PBEsol gives the yttrium iridium germanide Y4Ir7Ge6 (space group Im-3m, No. 229) an atomic volume of 16.8 Å3/atom.

PBEsol predicts that intermetallic TiNbMoCo (space group Imm2, No. 44) has an atomic volume of 14.7 Å3/atom.

MACE-MPA-0 (machine-learned potential) gives Pd8Se7S (space group P1, No. 1) (at 1.5 GPa) an atomic volume of 20.2 Å3/atom.

PBEsol predicts that Sr6AsP2At3 (space group C2/m, No. 12) (C2/m ordering, 33% unlike pairs) has an atomic volume of 35.0 Å3/atom.

In experiments on S (Fddd), the volume is 25.32 Å³/atom (diffraction). r2SCAN+D3(BJ) gives S (space group P42/mnm, No. 136) (remark: doubtful: the k-mesh, or the interpolation on it, may be too coarse) an atomic volume of 23.0 Å3/atom.

PET-OMAD-S (machine-learned potential) gives Mg2Pb3S3Se2 (space group Imm2) an atomic volume of 23.7 Å3/atom.

r²SCAN gives the titanium nickel zinc germanide TiNi4Zn2Ge (space group P4/mmm, No. 123) an atomic volume of 12.1 Å3/atom.

SCAN gives the rubidium manganese sulfide RbMnS2 (space group I-4m2, No. 119) (remark: not the ground state) an atomic volume of 24.5 Å3/atom.

Experimentally, unstrained Al4SiC4 (P63mc) has a volume of 11.20 Å³/atom (298 K, diffraction). HSE06 gives Al4SiC4 (space group P63mc, No. 186) (-1% biaxial strain parallel to (0001)) an atomic volume of 11.0 Å3/atom.

r2SCAN+rVV10 gives TaW4Cr4 (space group I4/mmm) (at 6 GPa) an atomic volume of 13.8 Å3/atom.

PBEsol predicts that the gadolinium yttrium phosphide GdYP2 (space group R-3m, No. 166) (-2.4% biaxial strain parallel to (0001)) has an atomic volume of 21.6 Å3/atom.

MACE-MPA-0 (machine-learned potential) predicts that In2Al4PSb5 (space group Cm, No. 8) (-3.6% biaxial strain parallel to (001)) has an atomic volume of 28.7 Å3/atom.